First-principles data

| Compound | Space group | Case | Functional | Remark | Result | lab value |
|---|---|---|---|---|---|---|
| HfLi₈O₆ | R3̄ | -1.5% biaxial strain in the (0001) plane | PBEsol | - | calculated Eg (direct) 5.763 eV | - |
| cubic NaTaO3 | Pm-3m | - | HSE06 | - | calculated VBM–CBM gap 3.60 eV | NaTaO3 (perovskite): band gap = 4.0 eV (undoped photocatalyst) |
| ordered Sn₀.₅Ge₀.₅S | Pmn2₁ | - | rev-vdW-DF2 | doubtful: the k-points may have missed a band edge, or a crossing of bands | me* 0.25 m₀ | - |
| V2WMoS8 | Pmm2 | -3% biaxial strain in the (010) plane | PBE+D3(BJ) | - | energy difference ΔE with respect to the unstrained lattice 26.14 meV per atom; direction-averaged in-plane stress σip (positive for tension) -8.728 GPa | - |
| α-quartz-type FePO₄ | - | - | LDA | not the ground state; doubtful | harmonic average of the effective mass of holes over crystal directions 3.649 m₀ | - |
| Na₂Tl | P6/mmm | - | PET-OMAD-S (machine-learned potential) | - | volume 27.3 Å³/atom | Na2Tl (C2221): volume = 30.14 Å³/atom (diffraction) |
| ordered CsPbCl₁.₅Br₁.₅ | Cm | -0.8% biaxial strain in the (100) plane | PET-OMAD-S+D3(BJ) (machine-learned potential) | - | energy difference ΔE with respect to the unstrained lattice 0.486 meV per atom; direction-averaged in-plane stress σip (positive for tension) -0.247 GPa | - |
| ordered Mg₀.₅Zn₀.₅Te | Pm | - | LDA | - | total energy with respect to the Cm configuration with 58% unlike-atom pairs 4.810 meV per atom | - |
| ScB₃N₄ | Imm2 | - | PET-MAD-S 1.6 (machine-learned potential) | doubtful: it includes the strain energy of another functional's geometry | heat of formation -0.60 eV/atom | - |
| PdRb₂Te₂ | Immm | -1.5% biaxial strain in the (001) plane | PBE | - | energy difference ΔE with respect to the unstrained lattice 2.898 meV per atom; direction-averaged in-plane stress σip (positive for tension) -0.853 GPa | - |
| ZrP | Fm3̄m | - | PBEsol | - | mean density of states in a window of roughly ±0.2 eV centred on EF 0.448 states/eV per atom; Fermi-surface average of vF 8.005 10⁵ m/s | - |
| VLaO₃ | Pm3̄m | on the lattice of NdVO3 | TPSS | doubtful | net spin moment 0.38 μB/atom | - |
| ordered AlAs₀.₂₅P₀.₇₅ | P4̄3m | - | SevenNet-0 (machine-learned potential) | - | B0 86 GPa | - |
| TlI-type AgCl | - | - | r2SCAN | - | volume 20.4 Å³/atom | AgCl (Fm-3m): volume = 21.33 Å³/atom (diffraction) |
| ordered Cd₀.₅Mg₀.₅Al₂O₄ | F4̄3m | - | SevenNet-l3i5 (machine-learned potential) | - | B0 183 GPa | - |
| cubic double perovskite Pb₂CoTeO₆ | - | - | PBE | not the ground state | net spin moment 0.31 μB/atom | - |
| SnRb₄S₄ | P4̄3m | - | PET-MAD-S 1.6 (machine-learned potential) | - | lowest zone-center optical phonon frequency (negative if imaginary) 49.67 cm⁻¹ | - |
| BeGa2O4 | P21/m | +1.2% biaxial strain in the (001) plane | GFN1-xTB (tight binding) | - | volume 11.9 Å³/atom | - |
| damiaoite (In₂Pt) | - | - | PBE | - | mean density of states in a window of roughly ±0.2 eV centred on EF 0.396 states/eV per atom; Fermi-surface average of vF 10.98 10⁵ m/s; VRH shear modulus G 27.84 GPa; Young's modulus (Voigt–Reuss–Hill average) 75.91 GPa; elastic stiffness c11 126.6 GPa; elastic stiffness c12 75.37 GPa | - |
| MoNbSe₃Te | P3m1 | +1% biaxial strain in the (0001) plane | optB88-vdW | - | mean density of states in a window of roughly ±0.2 eV centred on EF 0.559 states/eV per atom; energy difference ΔE with respect to the unstrained lattice 2.284 meV per atom; direction-averaged in-plane stress σip (positive for tension) 1.648 GPa | - |
| Ca₃P₂ | P3̄m1 | -1% uniaxial strain along [11-20] | PBEsol | - | average Poisson strain 0.763 % | - |
| MgTaNbO6 | P42nm | +1.5% biaxial strain in the (001) plane | MACE-MPA-0+D3(BJ) (machine-learned potential) | - | energy difference ΔE with respect to the unstrained lattice 4.989 meV per atom; direction-averaged in-plane stress σip (positive for tension) 4.495 GPa | - |
| Ga₂NAs | P3m1 | - | LDA | - | volume 16.3 Å³/atom | - |
| AlPt | R-3m | on the lattice of NiPt | r2SCAN | - | mean density of states in a window of roughly ±0.2 eV centred on EF 0.317 states/eV per atom; Fermi-surface average of vF 8.479 10⁵ m/s | - |
| Sc₃Y₂N₅ | R3̄m | -2.25% biaxial strain in the (10-10) plane, other dimensions held | SevenNet-l3i5 (machine-learned potential) | - | energy difference ΔE with respect to the unstrained lattice 18.38 meV per atom; direction-averaged in-plane stress σip (positive for tension) -10.70 GPa | - |
| CrNb₄N₅ | I4/mmm | - | optB86b-vdW | not the ground state | mean density of states in a window of roughly ±0.2 eV centred on EF 0.455 states/eV per atom; spin polarisation of the electronic states near the Fermi level 6.99 %; max. atomic spin moment ms 2.574 μ_B | - |
| PbCdO2 | P4/nmm | - | rev-vdW-DF2 | - | heat of formation -1.07 eV/atom | - |
| GaMnPt₂ | Fm3̄m | - | SevenNet-0 (machine-learned potential) | - | heat of formation -0.51 eV/atom | - |
| HgPb₂H₆ | I4/mmm | - | PBEsol | - | volume 12.0 Å³/atom | - |
| Al₄MoTi | Amm2 | +2% biaxial strain in the (010) plane | RPBE | - | mean density of states in a window of roughly ±0.2 eV centred on EF 0.645 states/eV per atom | - |
| wurtzite AlAs | P6₃mc | - | PBEsol | - | lattice parameter a 4.008 Å; lattice constant c 6.587 Å; density ρ 3.692 g/cm^3; average distance from each atom to its closest neighbor 2.457 Å | AlAs (F-43m): density = 3.73 g/cm³ (300 K) |
| In2GaAlSb4 | Pmm2 | +2% uniaxial strain along [010], other dimensions held | LDA | doubtful | energy difference ΔE with respect to the unstrained lattice 3.169 meV per atom | - |